Simulation summary

At the r²SCAN+rVV10 level, ZrVMo in P3m1 (on the lattice of ZrNbMo) shows a theoretical band gap of 0.0 eV.
At the r²SCAN+D3(BJ)-ATM level, ordered CdSe0.2Te0.8 in R3m, No. 160 (-3% (0001) biaxial strain) shows a theoretical band gap of 0.8 eV. Measurements on unstrained CdSe0.2Te0.8 (alloy, F-43m) find a band gap of 1.43 eV (photoluminescence).
At the B1WC level, PbZn4S4Te in R3m, No. 160 shows a theoretical band gap of 0.8 eV.
At the PBE0 level, wurtzite CdO (under uniaxial strain of +2% in the [1-100] direction) shows a theoretical band gap of 1.8 eV. When unstrained CdO (phase not stated) is measured, the band gap is 0.84 eV (100 K, indirect, thermoreflectance).
At the rSCAN level, Ba2AuP in Fm-3m, No. 225 (-0.75% (111) biaxial strain) shows a theoretical band gap of 0.8 eV.
At the HSE06 hybrid DFT level, PtPbS2Se in C2/m, No. 12 (remark: doubtful) shows a theoretical band gap of 0.4 eV.
At the SCAN level, CrIr3 in Pm-3m, No. 221 (under uniaxial strain of +2% in the [111] direction) shows a theoretical band gap of 0.0 eV.
At the r2SCAN meta-GGA level, KZn2AlS4 in I-42m shows a theoretical band gap of 2.2 eV.
According to optB88-vdW, Sr2PdPtPb6 in Amm2, No. 38 has a theoretical band gap of 0.0 eV.
At the HSE06 hybrid DFT level, Ca2Y2AgAuTe6 in Amm2, No. 38 shows a theoretical band gap of 1.3 eV.
At the DFT-LDA level, Li2ZnSnSe2Te2 in C2 (on the lattice of Li2CdSnSe2Te2) shows a theoretical band gap of 0.6 eV.
According to HSE06 hybrid DFT, YNiB2 in Amm2, No. 38 (pressure: 6 GPa) has a theoretical band gap of 0.0 eV.
At the HSE06 hybrid DFT level, AuNiSn in P4/nmm (on the lattice of CuNiSn) shows a theoretical band gap of 0.0 eV.
At the r2SCAN meta-GGA level, CaAu2Sn2 in P21/m, No. 11 (at the lattice parameters of BaAu2Sn2) shows a theoretical band gap of 0.0 eV.
According to DFT-LDA, FeN in I4/mmm, No. 139 has a theoretical band gap of 0.0 eV.
According to vdW-DF3-opt2, Cs2Te5 in C2/m, No. 12 has a theoretical band gap of 0.2 eV.
At the LC-ωPBE level, GaBP2 in P-4m2, No. 115 (pressure: 8 GPa) shows a theoretical band gap of 5.4 eV.
According to OFR2, WNbCN in Pmma has a theoretical band gap of 0.0 eV.
At the HSE06 hybrid DFT level, GaB2P3 in P3m1, No. 156 (-0.8% (0001) biaxial strain) shows a theoretical band gap of 0.6 eV.
At the GFN1-xTB (tight binding) level, Ti2Se3 in R-3c (+0.5% biaxial strain in the (0001) plane) shows a theoretical band gap of 0.0 eV.
According to HISS, ilmenite-type ZnSiO3 in R-3 (at 5 GPa) has a theoretical band gap of 7.5 eV.
At the DD-r²SCANH level, beta-V2O5 shows a theoretical band gap of 3.2 eV. Measurements on V2O5 (Pmmn) find a band gap of 2.3 eV.
At the r²SCAN+rVV10 level, beta-BaHfP2O8 (-1.5% (0001) biaxial strain) shows a theoretical band gap of 5.1 eV.
At the B3PW91 level, LaLuO3 in R-3 shows a theoretical band gap of 5.7 eV. Experiment gives LaLuO3 (Pnma) an optical gap of 5.6 eV (at an unstated temperature, on a single crystal).
At the optB88-vdW level, trigonal Se in P3121, No. 152 (remark: doubtful: it relaxed to a cell whose proportions differ from the given one's by over 8%) shows a theoretical band gap of 0.6 eV. In the lab, it shows a band gap of 1.8 eV (0 K).
At the HSE06 hybrid DFT level, TaNi3 in Pm-3m shows a theoretical band gap of 0.0 eV.
At the r2SCAN meta-GGA level, MgScCu2 in Fm-3m shows a theoretical band gap of 0.0 eV.
At the MS1 level, Mg3BN3 in P63/mmc, No. 194 (-0.75% (0001) biaxial strain) shows a theoretical band gap of 1.9 eV.
According to HSE12s, ScRhCoCd in Imm2, No. 44 has a theoretical band gap of 0.0 eV.
At the HSE06 hybrid DFT level, Zn3GaAl in P63mc, No. 186 shows a theoretical band gap of 0.0 eV.
At the HSE06 hybrid DFT level, MoCu in Amm2, No. 38 shows a theoretical band gap of 0.0 eV.
According to r²SCAN+D3(BJ), GeS2 in P63mc, No. 186 has a theoretical band gap of 0.8 eV. As measured, GeS2 (amorphous) has an optical gap of 3.07 eV.